Calculated properties

Compound	Symmetry	System	measured	Functional	Remark	Result
tetragonal CuBaGe₃	I4mm	-	-	rev-vdW-DF2	-	atomic volume 22.3 Å³/atom
Sc5AuS8	F-43m	on the lattice of Sc5AgS8	-	B1WC	-	calculated E_g 1.92 eV
cubic TlIrNbLi	F-43m	-	-	PET-MAD-S 1.6+D3(BJ) (machine-learned potential)	-	B_0 170 GPa
tetragonal LiNaSe	P4₂/mmc	-	-	optB86b-vdW	-	atomic volume 22.5 Å³/atom
rhombohedral AlNiIrTa	R3m	-	-	MACE-MPA-0 (machine-learned potential)	doubtful	atomic volume 14.5 Å³/atom
monoclinic Sr₂Ag₃NaS₄	Cm	-	-	DFT (LDA)	-	reciprocal of the direction-averaged inverse hole effective mass 0.429 m_0
cubic ordered Ba₀.₅Sr₀.₅NbO₃	Fm-3m	at 5 GPa	-	hybrid DFT (HSE06)	without LO-TO splitting	highest optical phonon frequency at Γ 764 cm-1
trigonal ordered HfS₁.₅Te₀.₅	P3m1	-	-	DFT-PBEsol	doubtful: it includes the strain energy of another functional's geometry	formation energy per atom -1.49 eV/atom
tetragonal VAgBeO₄	I-4	-	-	r2SCAN-L	doubtful	reciprocal of the direction-averaged inverse hole effective mass 2.609 m_0
cubic ordered Ga₀.₂₅Al₀.₇₅N	P-43m	-1.5% biaxial strain in the (111) plane	-	r2SCAN-L	-	atomic volume 10.4 Å³/atom
tetragonal VZnGe	P4/nmm	-	-	SevenNet-l3i5 (machine-learned potential)	-	formation energy per atom -0.18 eV/atom
GaO	Immm	-	-	DFT (r2SCAN)	without LO-TO splitting	highest optical phonon frequency at Γ 590 cm-1
tetragonal CuPt₂Co	P4/mmm	-	-	EAM (force field)	-	isotropic shear modulus μ (Hill approximation) 59.67 GPa; E_VRH 163.8 GPa; C11 311.5 GPa; C12 147.8 GPa; C13 193.2 GPa; C33 239.2 GPa
orthorhombic Ti₂PbSrO₆	Pmm2	-	-	LC-ωPBE	-	calculated lowest direct band-gap energy E_dir 8.550 eV
cubic AlIr₂Nb	Fm-3m	-	-	vdW-DF3-opt1	-	formation energy per atom -0.51 eV/atom
monoclinic ZrGaN₂	C2/m	-	-	rSCAN	-	electronic DOS in a window of about ±0.4 eV centered on the Fermi energy 0.238 states/eV per atom
trigonal ordered GaP₀.₈₇₅As₀.₁₂₅	P3m1	-	-	DFT (r2SCAN)	without LO-TO splitting	highest optical phonon frequency at Γ 391 cm-1
rhombohedral NaAsSe₂	R3m	-	NaAsSe2 (gamma, monoclinic Pc): band gap = 1.87 eV (powder, 300 K, diffuse reflectance)	PBE0	-	calculated E_g 1.69 eV
tetragonal Cu₂NaAsTe₄	I-42m	-	-	DFT (r2SCAN)	doubtful	reciprocal of the direction-averaged inverse hole effective mass 0.438 m_0
Pt5AlSi	P4/mmm	-	-	DFT-PBEsol	-	C33 354.1 GPa; C44 102.9 GPa; ν_H 0.323; polycrystalline longitudinal elastic wave velocity v_l 4.756 km s⁻¹; polycrystalline transverse sound velocity 2.433 km s⁻¹; Debye characteristic temperature from elastic data 329.8 K
monoclinic ordered Hf₀.₅Zr₀.₅SeS₀.₂₅Te₀.₇₅	Pm	-	-	optPBE-vdW	-	electronic DOS in a window of about ±0.4 eV centered on the Fermi energy 0.208 states/eV per atom
tetragonal NiCoYB₂	I-4m2	-	-	DFT (r2SCAN)	-	lattice constant a 3.482 Å; unit cell dimension c 9.660 Å; D_calc 6.468 g/cm³; mean nearest-neighbor separation 2.178 Å
monoclinic AsSeCl	P2₁/m	-	-	r2SCAN+D3(BJ)	-	reciprocal of the direction-averaged inverse hole effective mass 1.147 m_0
SnGe	Pmna	+2% uniaxial strain along [010]	-	DFT (r2SCAN)	-	longest Sn–neighbour distance in the first coordination sphere 2.846 Å; average Poisson strain -0.472 %